Simulation summary

Mg2ZnGe (Cmcm) by PBE -> ρ 4.030 g cm⁻³, nearest-neighbor distance averaged over all atoms 2.647 Å, a-axis lattice constant 8.543 Å, lattice parameter b 6.528 Å, unit cell dimension c 5.515 Å, mean distance between the magnesium site and the 13 closest atoms 3.139 Å
Pb3Si5 (Amm2) by PBEsol -> ρ 5.979 g cm⁻³, nearest-neighbor distance averaged over all atoms 2.481 Å
La4O3Te3 (P2/m) by PBEsol -> ρ 6.576 g cm⁻³, nearest-neighbor distance averaged over all atoms 2.620 Å, a-axis lattice constant 7.543 Å, lattice parameter b 3.880 Å, unit cell dimension c 8.924 Å, conventional unit-cell parameter β 107.5 degrees
TaGe (F-43m) by PBE -> ρ 8.413 g cm⁻³, nearest-neighbor distance averaged over all atoms 2.533 Å, a-axis lattice constant 5.850 Å, mean distance between the tantalum site and the 4 closest atoms 2.533 Å
cubic perovskite SrTiO3, under uniaxial strain of -1% in the [001] direction by PBE -> ρ 4.998 g cm⁻³, nearest-neighbor distance averaged over all atoms 2.126 Å, minimum first-shell coordination distance d_min of Ti 1.951 Å, longest center-to-vertex distance in the Ti coordination polyhedron 1.976 Å, mean lateral strain ε_lat 0.242 % [measured: unstrained SrTiO3 (tausonite, cubic perovskite, Pm-3m): density 5.12 g/cm³]
AlB4N3As2 (Cm) by r2SCAN+D3(BJ) -> ρ 3.265 g cm⁻³, nearest-neighbor distance averaged over all atoms 1.589 Å, a-axis lattice constant 7.973 Å, lattice parameter b 7.000 Å, unit cell dimension c 5.021 Å, conventional unit-cell parameter β 108.0 degrees
K2CaH2Cl2 (P4/mmm) by PBE+D3(BJ) -> ρ 1.753 g cm⁻³, nearest-neighbor distance averaged over all atoms 2.619 Å, a-axis lattice constant 4.407 Å, avg. 1NN shell distance (Cl site) 2.726 Å
PbMgCdSn2S5 (I4mm) by PBE -> ρ 5.232 g cm⁻³, nearest-neighbor distance averaged over all atoms 2.683 Å, a-axis lattice constant 4.078 Å, unit cell dimension c 28.31 Å, mean distance between the magnesium site and the 6 closest atoms 2.766 Å
HfZr2O6 (C2) by PBE -> ρ 3.323 g cm⁻³, nearest-neighbor distance averaged over all atoms 1.959 Å, a-axis lattice constant 10.74 Å, lattice parameter b 6.228 Å, unit cell dimension c 6.825 Å, conventional unit-cell parameter β 90.12 degrees
SrAl2ZrO6 (P4/mmm) by PBEsol -> ρ 5.499 g cm⁻³, nearest-neighbor distance averaged over all atoms 1.975 Å, a-axis lattice constant 3.672 Å, unit cell dimension c 7.364 Å, mean distance between the strontium site and the 12 closest atoms 2.712 Å
MgO2 (Pa-3), +0.5% biaxial strain in the (110) plane by LDA -> ρ 3.408 g cm⁻³, nearest-neighbor distance averaged over all atoms 1.669 Å, minimum first-shell coordination distance d_min of O 1.476 Å, longest center-to-vertex distance in the O coordination polyhedron 1.477 Å, perpendicular strain ε⊥ along the (110) normal -0.322 % [measured: unstrained MgO2 (Pa-3): density 3.3 g/cm³]
InAuSb2 (P3m1) by PBEsol -> ρ 7.427 g cm⁻³, nearest-neighbor distance averaged over all atoms 2.693 Å, a-axis lattice constant 4.295 Å, unit cell dimension c 7.773 Å, mean distance between the gold site and the 4 closest atoms 2.667 Å
BaPbTi2O6 (Amm2) by r²SCAN -> ρ 6.950 g cm⁻³, nearest-neighbor distance averaged over all atoms 2.019 Å, a-axis lattice constant 7.855 Å, lattice parameter b 5.672 Å, unit cell dimension c 5.752 Å, mean distance between the titanium site and the 6 closest atoms 2.011 Å
CsCl-type LuHg by PBEsol -> ρ 13.45 g cm⁻³, nearest-neighbor distance averaged over all atoms 3.112 Å, a-axis lattice constant 3.593 Å, mean distance between the lutetium site and the 8 closest atoms 3.112 Å [measured: a = 3.607 Å (diffraction)]
Hf3SiO8 (Pmm2) by LDA -> ρ 9.322 g cm⁻³, nearest-neighbor distance averaged over all atoms 1.890 Å, a-axis lattice constant 3.400 Å, lattice parameter b 6.934 Å, unit cell dimension c 5.225 Å, mean distance between the silicon site and the 4 closest atoms 1.777 Å
willemite-II Si3N4 (I-43d), (001) biaxial strain, ε = +3% by PBEsol -> ρ 3.372 g cm⁻³, nearest-neighbor distance averaged over all atoms 1.761 Å, minimum first-shell coordination distance d_min of Si 1.761 Å, longest center-to-vertex distance in the Si coordination polyhedron 1.771 Å, perpendicular strain ε⊥ along the (001) normal -3.137 % [measured: unstrained Si3N4 (P63/m): density 3.2 g/cm³ (ceramic, hot-pressed, >95% Si3N4)]